{"formula": "wurtzite CdTe", "sg": "P63mc", "xc": "PBEsol", "elastic constant C33 [GPa]": 71.15, "elastic constant C44 [GPa]": 11.83, "ν_H": 0.351, "polycrystalline longitudinal sound velocity [km s⁻¹]": 3.216, "transverse elastic wave velocity in the polycrystal [km s⁻¹]": 1.540, "θ_D from elastic constants [K]": 158.8, "experiment": "CdTe (F-43m): Debye temperature 158 K (from elastic constants, from measured elastic constants); CdTe (zincblende, F-43m): Poisson's ratio 0.41, longitudinal speed of sound 3.35 km/s, transverse speed of sound 1.7 km/s (300 K)"}